DFT results

Formula, Space group, experiment, Method, Remark, Cell volume per atom [Å³ per atom]
ZnCr2Se4, Fd-3m, -, DFT-PBE, -, 21.2
ZrCl3, P63/mcm, ZrCl3 (C2/m): volume = 40.84 Å³/atom (diffraction), B3LYP, it relaxed far from the starting structure, 72.8
hexagonal LaBr3, -, volume = 30.98 Å³/atom (diffraction), rVV10, -, 31.7
cubic Ba2NiWO6, "Fm-3m, No. 225", volume = 13.11 Å³/atom (diffraction), rev-vdW-DF2, -, 13.1
cubic Pb, "Fm-3m, No. 225", volume = 30.33 Å³/atom (diffraction), r2SCAN0, -, 30.6
monoclinic Rb2CO3, "P2_1/c, No. 14", volume = 17.97 Å³/atom (diffraction), DFT-HSE06, -, 18.7
YbAl2, Fd-3m, -, BEEF-vdW, -, 20.4
Zn3As2, P42/nmc, volume = 20.33 Å³/atom (diffraction), revPBE+D3, -, 19.6